Calculated properties

ordered Hf0.25Zr0.5Ti0.25O2 (I-4), neutral missing Zr atom (4-fold site), 24-atom supercell, referenced to the pure elements / DFT-PBE / defect formation enthalpy ΔHf 13.6 eV
Ge2CO2 (I-4m2), two-dimensional crystal, 1 ML / HSE06@PBE / theoretical smallest direct gap 3.055 eV
IrPtAu2 (P-6m2), (11-20) surface, 4.1 Å film / DFT (LDA) / work function 5.4 eV
ordered BiSbSe1.5Te1.5 (Cm) / HSE06+D3(BJ) / theoretical Eg 0.4 eV
α-bismuth oxide (010), 8.1 Å thin film / DFT-PBEsol / surface formation energy 0.3 J/m^2
WSSe (P-3m1), sheet, 2 layers / PBE+D3(BJ) / energy of cleavage 0.6 J/m^2
PdAuSn2 (11-20) (P-3m1), 4.2 Å thin film / DFT-PBEsol / work function 4.4 eV
ZnGeAsP (I212121) / HSEsol (remark: doubtful: it includes the strain energy of another functional's geometry) / ZnGeP2–ZnGeAs2 mixing energy (I-42d endmembers as reference) 6.696 meV per atom
12R-PbI2 (R-3m), sheet, 2 layers / PBE+D3(BJ) / theoretical smallest direct gap 2.500 eV; vs observed: PbI2 (P63mc): optical gap = 2.58 eV (nanostructure, 3 layers, 3 nm, 4 K, exciton photoluminescence peak wavelength)
Hf5SnC6 (P-62m) / PET-MAD-S 1.6 (machine-learned potential) / B0 169 GPa
stishovite (silica) (P42/mnm), (100)-oriented surface, 14.8 Å thin film / DFT-PBE / mean NN distance 1.757 Å / slab thickness d between the centres of the outermost atoms 14.51 Å / shortest nearest-neighbor distance 1.700 Å
ordered In0.2Ga0.8As (11-20) (R3m), 4.1 Å thin film / MACE-MPA-0 (machine-learned potential) / surface formation energy 0.5 J/m^2
Al5BN6 (P-62m) / PET-MAD-S 1.6 (machine-learned potential) (remark: doubtful: it includes the strain energy of another functional's geometry) / BN–AlN mixing energy (P-6m2 endmembers as reference) 130.3 meV per atom
ordered MgSn0.5Si0.5N2 (Pc) / PET-OMat-S+D3(BJ) (machine-learned potential) / formation energy per atom -0.9 eV per atom
lonsdaleite (carbon), (10-10)-oriented surface, H-passivated thin film, t = 17.4 Å / vdW-DF / electron affinity χ 0.4 eV
K2PtCl6-type Rb2WCl6 (111), 17.0 Å thin film / DFT-PBE / work function 4.0 eV
Cs2Na2TeS (P4mm), Sb substituting for S, 1 in 4 / PBE+D3(BJ) / theoretical max. energy gap near EF 1.232 eV / theoretical E_gap (HOMO-LUMO) 0.089 eV
SnSi2Ge3 (P3m1) / DFT-PBE / elastic stiffness constant C44 38.73 GPa / νH 0.223 / empirical-model Hv 6.328 GPa / vL (polycrystal) 5.150 km s⁻¹ / isotropic aggregate VS 3.076 km s⁻¹ / Debye temperature (elastic) 348.8 K
Fe3PtPd2 (P4/mmm) / DFT-PBE / isotropic aggregate VS 2.681 km s⁻¹ / Debye temperature (elastic) 370.9 K
CrGaS2Br2 (Pmm2), two-dimensional crystal, number of layers: 2 / DFT-HSE06 (remark: doubtful) / ionization energy 6.7 eV
PdAu, (110) film, about 10 Å thick ({100} on the underlying cubic axes), with Pt for the outermost Au / r2SCAN+SOC (remark: doubtful) / work function 5.4 eV
Sn2Ge2Te3S3 (P21) / optB88-vdW (remark: doubtful: it includes the strain energy of another functional's geometry) / SnGeS3–SnGeTe3 mixing energy (P21/c endmembers as reference) 24.10 meV per atom
InAl3 (Pmmm) / DFT (LDA) / theoretical Eg 0.0 eV
InGa2N3 (P3m1), neutral antisite Ga on the N sublattice (site 1 of 6), 36-atom supercell, referenced to the pure elements / DFT-PBEsol / defect formation enthalpy ΔHf 5.5 eV